DFT results

WMo$_{3}$Te$_{8}$ (Imm2) / rev-vdW-DF2 (remark: doubtful) / hole conductivity effective mass (directional harmonic mean) 1.525 m_0
SrFeHgGa$_2$ (#123) / PBEsol+DMFT (remark: not the ground state) / largest screened d-shell local moment in the paramagnetic phase 0.479 μB / max. d-shell μ$_{inst}$ 1.812 μB / mass enhancement m*/m 1.407
RuYSr$_{2}$O$_{6}$ (C2/m) / TM / largest local magnetic moment (spin contribution) 1.994 μB / median energy of optical transitions 6.070 eV [experiment: RuYSr2O6 (P21/c): ordered moment = 1.85 μB (for Ru, at a low temperature)]
hexagonal Gd$_{2}$O$_{3}$, +1.5% biaxial strain in the (10-10) plane / MACE-MPA-0 (machine-learned potential) / V/N 14.6 Å³ per atom [experiment: unstrained Gd2O3 (Ia-3): volume = 15.70 Å³/atom (diffraction)]
Au3Ni5 (I-4m2) / MACE-MPA-0 (machine-learned potential) (remark: without LO-TO splitting) / highest optical phonon frequency at Γ 214 cm-1
Si2H4O2SSe (Pc) / DD-RSH-CAM / theoretical minimum direct band gap 5.844 eV
AsOF (P21) / QSGW / theoretical electronic band gap 6.86 eV
Al$_{3}$Cu$_{2}$IrZr$_{3}$ (P$\bar{6}$2m), at 12 GPa / r²SCAN / V/N 15.7 Å³ per atom
Re$_{4}$S$_{2}$Se$_{5}$Te (P3m1) / rev-vdW-DF2 / formation energy per atom -0.11 eV per atom
C$_{6}$H$_{10}$Cl$_{4}$N$_{4}$Pd (P$\bar{1}$) / rVV10 (remark: doubtful) / hole conductivity effective mass (directional harmonic mean) 5.170 m_0
Ag$_{2}$Tl$_{2}$SeS (Ima2) / GGA-PBEsol / V/N 23.5 Å³ per atom
NiPd$_{2}$Si$_{2}$ (P3m1) / GGA-PBEsol / cell parameter a 3.700 Å / lattice constant c 12.71 Å / mass density 7.224 g/cm³ / average nearest-neighbor distance 2.395 Å
Zn$_{2}$Pt$_{2}$Sc (P4/mmm), on the lattice of LaPt2Zn2 / HSE / theoretical electronic band gap 0.00 eV
Pt$_{6}$IrFe (I4/mmm) / WC / density of states within about 0.2 eV of the Fermi energy 0.893 states/eV per atom / spin polarization near E$_{F}$ 9.68 % / largest local magnetic moment (spin contribution) 3.158 μB
AsFCl2 (Cm, monoclinic), under 1 GPa / PBEsol+D3(BJ) / theoretical minimum direct band gap 3.321 eV
Au$_{2}$AgK$_{2}$FrAs$_{2}$ (C2/m) / r²SCAN / hole conductivity effective mass (directional harmonic mean) 0.364 m_0 / median energy of optical transitions 3.496 eV
Pd$_{3}$Pt$_{2}$Si$_{4}$ (P3m1), at 2.5 GPa / PBEsol+SOC / density of states within about 0.2 eV of the Fermi energy 0.392 states/eV per atom
MoW3S3Se5 (P3m1) / DFT-LDA (remark: doubtful: the gap is so narrow that the bands may be crossed or inverted) / theoretical minimum direct band gap 0.276 eV
Ge$_{4}$Sn$_{2}$STe$_{5}$ (P3m1) / GGA-PBEsol / elastic stiffness coefficient c$_{33}$ 53.69 GPa / elastic stiffness coefficient c$_{44}$ 38.32 GPa / isotropic Poisson ratio (VRH) 0.220 / longitudinal sound speed in the polycrystalline material 3.644 km/s / transverse sound velocity v$_{t}$ of the polycrystalline aggregate 2.183 km/s / θ$_{D}$ from elastic constants 241.1 K
monoclinic WO3 (P21/c) / HSE (remark: doubtful) / hole conductivity effective mass (directional harmonic mean) 1.695 m_0
C$_{2}$H$_{7}$ClN$_{4}$O$_{4}$Se (P$\bar{1}$) / optPBE-vdW (remark: doubtful) / m$_{e}$* 4.03 m_0
ScSiSe$_{3}$ (P$\bar{3}$1m) / SCAN+rVV10 / theoretical minimum direct band gap 1.428 eV
Sn$_{4}$GeTe$_{5}$ (R$\bar{3}$m) / optB88-vdW (remark: doubtful: the gap is so narrow that the bands may be crossed or inverted) / theoretical minimum direct band gap 0.095 eV
HfCu$_{2}$P$_{2}$ (P$\bar{3}$m1) / HSE / theoretical electronic band gap 0.00 eV